Crystal; Space group; Case; Theory; Remark; Calculated smallest direct gap [eV]; expt.
AgNCO; P21/m; sheet, 2 layers; r2SCAN+D4; -; 3.602; -
RbScGeCl₆; P312; -; OFR2; -; 3.295; -
Ba₂CaIn₂Sb₄; C2/m; (010) surface, thickness t = 5.1 Å; HSE06; -; 0.385; -
MgZnS2; P3m1; (11-20) surface, 7.8 Å film; mBEEF; -; 3.728; -
Ga4NP2Sb; P3m1; (11-20) surface, 9.5 Å film; HSE06; -; 1.347; -
Bi₅SbSe₂Te₇; Cm; -; HSE06+D3; -; 0.606; -
Cd₄ZnO₅; R3m; (112̄0) surface, thickness t = 5.2 Å; r²SCAN; -; 1.139; Cd0.8Zn0.2O (alloy, Fm-3m): optical gap = 2.52 eV (film, Optical gap)
Bi₅SbS₄Te₅; Cm; sheet, thickness of 2 layers; r²SCAN; -; 1.163; -
In₃Al₂As₄Sb; Imm2; (010) surface, thickness t = 6.4 Å; HSE06; -; 1.090; -
CaCuAs; I4₁md; (110) surface, thickness t = 4.3 Å; PBEsol; doubtful: the gap is so narrow that the bands may be crossed or inverted; 0.232; -
Mg2SeTe; R-3m; (10-10) surface, 10.4 Å film; sX-LDA; -; 0.605; -
CdHg₂STe₂; Imm2; (100) surface, thickness t = 6.7 Å; HISS+SOC; -; 1.450; -
CuPt-ordered In2PAs; R3m; (11-20) surface, 4.2 Å film; HSE06@PBE; -; 2.340; -
Ge₆TeSe₅; Cm; (010) surface, thickness t = 5.9 Å; PBE0@PBE; -; 2.280; -
Cu2ZrS3; C2/m; -; r2SCAN+D3(BJ)-ATM; -; 0.694; -
Ca2MgSe3; Immm; (100) surface, 6.1 Å film; LDA; doubtful: the gap is so narrow that the bands may be crossed or inverted; 0.140; -